Task: estimate the MACE-MPA-0 (machine-learned potential) result for a sheet of NbWSe4 [Pmmn] (1 layer) (remark: doubtful: it includes the strain energy of another functional's geometry).
Answer: formation energy per atom -0.73 eV atom⁻¹

When Nb (Im-3m) is measured, the vacancy formation energy is 2.65 eV (by positron annihilation).
Task: estimate the PET-OMat-S (machine-learned potential) result for a neutral vacancy in niobium (Nb) (pure-element reservoirs, 32-atom supercell).
Answer: ΔE_f 2.65 eV

Q: What does DFT (PBE) give for a neutral Ta antisite on the Mo site (site 2 of 2) in TaWMo2Se8 [Pmm2, no. 25] (calculated in a cell of 24 atoms) (remark: doubtful)?
A: The average DOS within approximately ±0.4 eV of the Fermi level is 0.401 states/eV per atom.

Task: estimate the SevenNet-l3i5 (machine-learned potential) result for Cu8O2SeS [F-43m, no. 216].
Answer: formation energy per atom -0.12 eV atom⁻¹